Simulation summary

Calculations on GaMoF6 (Fm-3m, No. 225) with TASK yield a maximum spin magnetic moment on a single atom of 2.720 μ_B.

Calculations on Pb2HfCaO6 (F-43m, No. 216) with SCAN yield a conduction-band effective mass of 0.36 m_e.

Calculations on AlRuTi (Amm2, No. 38) (uniaxial [001] strain of -1.5%) with DFT-PBEsol yield a DOS within ~0.4 eV of EF of 1.018 states/eV per atom, an energy relative to the unstrained structure of 2.272 meV/atom and a tension-positive uniaxial stress of -3.007 GPa.

Calculations on Pb4Ge3Sn (Cmm2, No. 35) with optB86b-vdW yield a theoretical energy band gap of 0.00 eV.

Calculations on Sc2GeTe (P63/mmc, No. 194) with MACE-MPA-0 (machine-learned potential) yield an atomic volume of 23.4 Å3/atom.

With DFT (LDA), we obtain for CuCoRu6 (Pm-3, No. 200) (remark: doubtful) a net spin moment of 0.18 μ_B/atom.

Calculations on CaK2I4 (I4/mmm, No. 139) with hybrid DFT (HSE06) yield a ρ of 3.077 g/cm^3, an average nearest-neighbour interatomic distance of 3.175 Å, a lattice parameter a of 6.134 Å, a c-axis lattice parameter of 17.96 Å and an I-site bond length averaged over the 2 nearest neighbours of 3.162 Å.

Calculations on Nb5Mn4Ru (P4/mmm) (+2% biaxial strain in the (001) plane) with PET-OMat-S (machine-learned potential) yield an energy relative to the unstrained structure of 13.23 meV/atom and a mean in-plane normal stress in the tension-positive convention of 7.083 GPa.

Experiment gives Ba3RhC3N3 (P63/m) at ambient pressure a = 9.233, c = 5.816 Å (293 K, synchrotron powder diffraction). Calculations on Ba3RhC3N3 (P63/m) (at 8 GPa) with DFT (r2SCAN) yield a lattice parameter a of 8.904 Å, a c-axis lattice parameter of 5.586 Å, a ρ of 5.134 g/cm^3, an average nearest-neighbour interatomic distance of 1.711 Å, a d_min(C–first shell) of 1.226 Å and a first-shell C bond distance (max.) of 1.226 Å.

With mTASK, we obtain for PtMn5 (Cmmm, No. 65) ([001]–[100] shear strain: +3.38%) a net spin moment of 0.00 μ_B/atom.

With rVV10, we obtain for XeF2 (I4/mmm, No. 139) (uniaxial [001] strain of +1.5%) an atomic volume of 20.7 Å3/atom.

With hybrid DFT (HSE06), we obtain for MnMg3O4 (Cmmm, No. 65) a conduction-band effective mass of 0.34 m_e.

Calculations on Sr3SiS (Pm-3m, No. 221) with PBEsol+SOC yield an E_form of -0.78 eV/atom.

Calculations on Sb4Se3 (R-3m) with DFT (r2SCAN) yield a theoretical energy band gap of 0.00 eV.

Calculations on Pd4Zr3As4 (I-42m, No. 121) with hybrid DFT (HSE06) yield a theoretical energy band gap of 0.83 eV.

With DFT (r2SCAN), we obtain for Sr2Y4Au4ZnAgIn6 (Imm2) an atomic volume of 23.7 Å3/atom.

With SG4, we obtain for Cu5RuWNb (Pmm2, No. 25) (remark: doubtful: the average over energy may be far from the value at the Fermi level itself, and can even change the other way) a DOS within ~0.2 eV of EF of 1.016 states/eV per atom.

With DFT-PBEsol, we obtain for BeCd3S3Se (P4/mmm, No. 123) an elastic stiffness c33 of 153.5 GPa, an elastic stiffness c44 of 39.09 GPa, a Poisson's ratio (Hill) of 0.295, a polycrystalline longitudinal sound velocity of 4.960 km/s, a polycrystalline shear wave velocity of 2.673 km/s and a Debye temperature from elastic constants of 333.0 K.

Calculations on Ca4P2BrCl (I-4, No. 82) with MACE-MPA-0 (machine-learned potential) yield a lowest zone-center optical phonon frequency (negative if imaginary) of 54.70 cm⁻¹.

Calculations on Li2SnGeTe4 (Cm) with hybrid DFT (HSE06) yield a conduction-band effective mass of 0.45 m_e.

Calculations on Zr2LaNaO6 (R3, No. 146) (lattice parameters set to NaLaTi2O6 values) with DFT-PBEsol yield a bulk elastic modulus of 254 GPa.

With DFT (r2SCAN), we obtain for La3CuZn2CdSi2 (Amm2) an E_form of -0.51 eV/atom.

With DFT (r2SCAN), we obtain for La4Ta2O11 (P-1) an E_form of -3.63 eV/atom.

Calculations on Ir2Au3PtFe2 (Pmmm, No. 47) with DFT-PBEsol yield an E_form of 0.20 eV/atom.

With DFT (LDA), we obtain for 2H-WTe2 a median optical transition energy E_med of 3.298 eV.

With SCAN, we obtain for CrRaS2 (P4/nmm, No. 129) (magnetic moments reversed on every other (110) plane) (remark: doubtful: it includes the strain energy of another functional's geometry) an energy relative to the FM-initialized state of 70.69 meV per Cr atom.

With DFT (r2SCAN), we obtain for Ag3NbSeTe3 (R3m) an E_form of -0.37 eV/atom.

Calculations on NaKRbSb (P-3m1, No. 164) with PET-MAD-S 1.6+D3(BJ) (machine-learned potential) yield a lowest zone-center optical phonon frequency (negative if imaginary) of 40.50 cm⁻¹.

With DFT (r2SCAN), we obtain for Ga4In3N3As4 (R3m, No. 160) a DOS within ~0.4 eV of EF of 0.090 states/eV per atom.

Calculations on SbSe2 (C2/m, No. 12) (initialized in the C2 phase) with HSE06+D3(BJ) (remark: doubtful: it includes the strain energy of another functional's geometry) yield an E_form of -0.22 eV/atom.

With PBEsol+D3, we obtain for BSe (R-3m) (at 4 GPa) a theoretical direct band gap of 2.767 eV.

Calculations on Cd5IrFe4 (P4/mmm, No. 123) with DFT-PBEsol yield an E_form of 0.41 eV/atom.